DFT results

With PBEsol, we obtain for Cd3BeS3Te (R3m) a single-crystal elastic constant C33 of 106.3 GPa, a single-crystal elastic constant C44 of 19.74 GPa, a ν (Hill average) of 0.339, a v_L (polycrystal) of 4.229 km/s, a S-wave velocity of the polycrystalline material of 2.085 km/s and a θ_D^el of 242.8 K.
Calculations on Sr3TaN3 (Cmcm) (cell parameters taken from Ca3TaN3) with r2SCAN yield a lowest optical-branch frequency at the BZ center (negative for an imaginary mode) of 69.04 1/cm, an average high-frequency dielectric constant of 6.739 and a long-wavelength refractive index n_∞ averaged over polarisation directions of 2.596.
Calculations on ordered Al0.25Ga0.75OF (P3m1) with rVV10 yield a calculated band gap E_g of 2.16 eV.
Calculations on w-aluminum nitride (+1% [0001] uniaxial strain) with DD-r2SCANH yield a calculated minimum vertical band gap of 6.666 eV. Measurements on unstrained AlN (adamantine, P63mc) find a band gap of 6.2 eV (300 K).
Calculations on AgInCl4 (I-4) (cell parameters taken from NaInCl4) with G0W0+BSE yield a binding energy of the first direct exciton of 1.127 eV, a spectral position of the lowest-energy bright exciton of 3.988 eV and a 589 nm refractive index with excitonic contributions included of 1.696.
Calculations on Sr4BaS5 (I4/mmm) with HSE06 yield an enthalpy of formation of -2.31 eV per atom.
Calculations on Ba2CuO2F2 (I4/mmm) with r2SCAN yield an enthalpy of formation of -2.84 eV per atom.
Calculations on copper metasilicate (CuSiO3) (Pmma) with r2SCAN-L (remark: not the ground state) yield a calculated band gap E_g of 0.90 eV. When CuSiO3 (dehydrated dioptase, R-3) is measured, the band gap is 3.52 eV (powder, 300 K, UV-VIS reflectance).